Computed values

When Sr₄Fe₂O₇ (C2/m, monoclinic) is calculated with r2SCAN+U, the largest local moment is 3.71 μ_B, the saturation magnetic polarisation J_s is 0.00 T and the ferromagnetic stabilization energy relative to the lowest competing magnetic order is -235 meV per magnetic atom. We ran r2SCAN on KCrBr₃ (P2₁/c, monoclinic) and found that its largest local moment is 3.53 μ_B, its saturation magnetic polarisation J_s is 0.00 T and its ferromagnetic stabilization energy relative to the lowest competing magnetic order is -4 meV per magnetic atom. We ran r2SCAN+rVV10 on PbNiBr₆ (P4₂/m, tetragonal) and found that its volume per atom is 28.5 Å³ per atom. When CdRh2Se4 (Fd-3m) is calculated with r2SCAN, the incompressibility is 91 GPa. When Ba3Tb2O5I2 (I4/mmm) is calculated with HSE06 (remark: 4f levels left out), the theoretical band gap is 4.83 eV. We ran r2SCAN on RbTaS₃ (P6₃mc, hexagonal) and found that its heat of formation is -1.31 eV/atom. When Li₂GeO₃ (Cmc2₁, orthorhombic) is calculated with r2SCAN, the theoretical smallest valence-to-conduction band separation at the same k-point is 4.58 eV. As measured, it has an optical gap of 6.0 eV. When Tm(OH)₃ (Cc, monoclinic) is calculated with optB86b-vdW, the volume per atom is 9.3 Å³ per atom. We ran HSE06 on NaMg₂PBr₂ (P3̄m1, trigonal) and found that its theoretical smallest valence-to-conduction band separation at the same k-point is 3.38 eV. When Cs₂ThCl₆ (P3̄m1, trigonal) is calculated with r2SCAN, the high-frequency dielectric constant ε_∞ (r2SCAN) is 2.83. We ran r2SCAN on Li₂InPS₄ (I4̄2m, tetragonal) and found that its heat of formation is -0.83 eV/atom. We ran r2SCAN+U on Ca₇Fe₂O₁₀ (P3̄m1, trigonal) and found that its net magnetic moment μ is 0.00 μB/atom. We ran r2SCAN+rVV10 on Ni₃Sb₂S₂ (R3̄m, rhombohedral) and found that its mass density is 6.94 g/cc, its energy above the lowest-energy combination of other phases is 92 meV/atom, its E_coh per atom is 4.07 eV/atom and its DOS(E_F) is 0.41 per eV per atom. When KMnO4 (R-3m) is calculated with HSE06, the theoretical band gap is 3.38 eV. We ran r2SCANh on YMoO4 (P-1) and found that its theoretical smallest valence-to-conduction band separation at the same k-point is 1.84 eV and its mass density is 5.29 g/cc. We ran r2SCAN on Zr₄Al₁₁ (I4/mmm, tetragonal) and found that its volume per atom is 18.0 Å³ per atom. When CaMnCoB₆ (Imm2, orthorhombic) is calculated with r2SCAN, the net magnetic moment μ is 0.00 μB/atom. When Cr₂MnB₂ (P4/mbm, tetragonal) is calculated with PBE, the net magnetic moment μ is 0.00 μB/atom. We ran HSE06+D3 on BaTh₂Se₅ (I4/mcm, tetragonal) and found that its theoretical band gap is 1.05 eV. We ran PBE on Tm₄Rh₇Sn₆ (Im3̄m, cubic) and found that its heat of formation is -0.80 eV/atom. We ran r2SCAN+rVV10 on WMoO₅Cl₂ (P1̄, triclinic) and found that its theoretical band gap is 1.97 eV. We ran PBEsol+U+V on Pb2FeTaO6 (Amm2) (element: Fe) and found that its average linear-response Hubbard U is 6.14 eV, its average intersite interaction V with the ligands from linear-response theory is 0.94 eV and its d-projected weight at the valence-band maximum (VBM) within PBEsol+U+V is 5 %. We ran r2SCAN on Li₂MnTeSe (P4₂mc, tetragonal) and found that its heat of formation is -1.02 eV/atom. When CsNa2NiO3 (Pmmn) is calculated with r2SCAN, the volume per atom is 16.9 Å³ per atom. We ran r2SCAN+rVV10 on LiIrSe₂ (P3̄m1, trigonal) and found that its volume per atom is 17.8 Å³ per atom. When KMn(CO₃)₂ (P1̄, triclinic) is calculated with r2SCAN+U, the net magnetic moment μ is 0.00 μB/atom. When HgHfSe2 (R-3m) is calculated with r2SCAN+rVV10, the shear modulus of elasticity is 18 GPa and the E-modulus is 43 GPa. When TiNF (Imma, orthorhombic) is calculated with r2SCAN+rVV10, the heat of formation is -2.40 eV/atom. When K₄Ac₇Cl₂₅ (Pm, monoclinic) is calculated with HSEsol, the heat of formation is -2.61 eV/atom. We ran DD-r2SCANH with spin-orbit coupling on RbSrCl₃ (P4/mmm, tetragonal) and found that its E_g^dir − E_g (DD-r2SCANH) is 0.01 eV. We ran r2SCAN on ZrPS (P4/nmm) and found that its volume per atom is 17.0 Å³ per atom. We ran r2SCAN on Mn₂Rh₅CuSb₂ (R3m, rhombohedral) and found that its heat of formation is -0.42 eV/atom.